{"formula": "orthorhombic AlPt₂", "sg": "Pmma", "case": "+1.5% biaxial strain parallel to (001)", "xc": "MEAM (force field)", "average volume per atom [Å³ per atom]": 15}
{"formula": "monoclinic Co₂WMnTi₈", "sg": "C2/m", "case": "applied [100]–[010] shear of +1.5%", "xc": "r²SCAN", "average nearest-neighbor distance [Å]": 2.570, "minimum distance from Mn to its nearest neighbors [Å]": 2.543, "maximum first-shell bond length around manganese [Å]": 2.586}
{"formula": "Mn2AlB2 MAB phase", "sg": "Cmmm", "case": "-1% uniaxial strain along [001]", "xc": "GGA-PBEsol", "average volume per atom [Å³ per atom]": 9, "observed": "unstrained Mn2AlB2 (Cmmm): volume = 9.35 Å³/atom (diffraction)"}
{"formula": "chalcopyrite copper gallium telluride", "case": "uniaxially strained by +3% along [100], zero transverse strain", "xc": "TASK", "electron effective mass m* [m0]": 0.10}
{"formula": "tetragonal RuBeSi", "sg": "I4mm", "xc": "GGA-PBEsol", "enthalpy of formation [eV/atom]": -0.6}
{"formula": "Ir5Au", "sg": "Cmmm", "case": "+2% biaxial strain in the (100) plane", "xc": "r²SCAN", "average DOS within approximately ±0.2 eV of the Fermi level [states/eV per atom]": 1.304, "strain energy per atom [meV atom⁻¹]": 17.38, "⟨σ∥⟩ (tension positive) [GPa]": 9.034}
{"formula": "hexagonal Ti₃WSe₈", "sg": "P6̄m2", "xc": "vdW-DF2", "average volume per atom [Å³ per atom]": 25}
{"formula": "K4Ag3AuZr2S8", "sg": "C2", "case": "-0.8% uniaxial strain along [001]", "xc": "GGA-PBEsol", "average volume per atom [Å³ per atom]": 25}
{"formula": "tetragonal vanadium oxyphosphate (VPO₅)", "sg": "P4₂/mbc", "case": "+2% strain applied along the [001] axis", "xc": "WC", "strain energy per atom [meV atom⁻¹]": 2.600, "tension-positive uniaxial stress [GPa]": 3.344}
{"formula": "monoclinic BClBrI", "sg": "P2₁/m", "case": "+0.5% biaxial strain parallel to (010)", "xc": "PBE0", "calculated direct gap Eg,dir [eV]": 5.428}
{"formula": "monoclinic PbMg₆Ba₂Si₂", "sg": "Cm", "xc": "SevenNet-l3i5 (machine-learned potential)", "Voigt–Reuss–Hill shear modulus [GPa]": 14.98, "VRH-averaged elastic modulus E [GPa]": 39.25, "ν_VRH": 0.310, "speed of sound (longitudinal, polycrystalline) [km s⁻¹]": 3.851, "polycrystalline transverse sound velocity [km s⁻¹]": 2.022, "ΘD (elastic) [K]": 221.3}
{"formula": "KGdO2", "sg": "R-3m", "xc": "MACE-MPA-0 (machine-learned potential)", "average volume per atom [Å³ per atom]": 17}